Calculated properties

[SevenNet-l3i5 (machine-learned potential)] HfTaF6 (Fm-3m): lowest optical phonon at the zone centre (negative if imaginary) = 25.41 cm⁻¹
[HSE] MnPdNi4 (F-43m) (remark: doubtful: the run may have ended in a false, metastable or unconverged electronic or spin state): lowest optical phonon at the zone centre (negative if imaginary) = -190.5 cm⁻¹
[r²SCAN] Be3Cd2Zn2Te7 (R3m): lowest optical phonon at the zone centre (negative if imaginary) = 22.48 cm⁻¹, mean lattice thermal conductivity at 300 K = 7.009 W/(m K), lattice thermal conductivity across the c axis at 300 K = 8.209 W/(m K), lattice thermal conductivity along the c axis at 300 K = 4.608 W/(m K), mean lattice thermal conductivity at 300 K with a single isotope of each element = 7.365 W/(m K)
[r²SCAN] CdS (Pmmn): lowest optical phonon at the zone centre (negative if imaginary) = 29.88 cm⁻¹, mean lattice thermal conductivity at 300 K = 3.090 W/(m K), mean lattice thermal conductivity at 300 K with a single isotope of each element = 3.127 W/(m K) [measured: CdS (P63mc): thermal conductivity 20 W/(m K) (283 K, handbook value)]
[GGA-PBEsol] BaNiF6 (R-3): lowest optical phonon at the zone centre (negative if imaginary) = 67.17 cm⁻¹, mean electronic relative permittivity = 3.274, long-wavelength refractive index (mean over directions) = 1.809
[HSE] FePt2Ni (P4/mmm), +1% biaxial strain in the (001) plane, other dimensions held: lowest optical phonon at the zone centre (negative if imaginary) = 99.77 cm⁻¹
[HSE] RuPt (P4/mmm), +5.4% shear strain between [100] and [001]: lowest optical phonon at the zone centre (negative if imaginary) = 140.3 cm⁻¹
[SevenNet-0 (machine-learned potential)] MgNi2Sb (Fm-3m): lowest optical phonon at the zone centre (negative if imaginary) = 100.5 cm⁻¹
[r²SCAN] TaAs (I41md), +3% shear strain between [001] and [110]: lowest optical phonon at the zone centre (negative if imaginary) = 124.4 cm⁻¹
[GGA-PBEsol] CsRbThGeS4 (P2/m): lowest optical phonon at the zone centre (negative if imaginary) = -80.48 cm⁻¹, mean electronic relative permittivity = 6.199, long-wavelength refractive index (mean over directions) = 2.490
[HSE] SrGa2O4 (Pnma), on the lattice of SrAl2O4: lowest optical phonon at the zone centre (negative if imaginary) = 103.1 cm⁻¹
[PET-OMAD-S (machine-learned potential)] Na3In3SeS5 (P31m): lowest optical phonon at the zone centre (negative if imaginary) = 78.74 cm⁻¹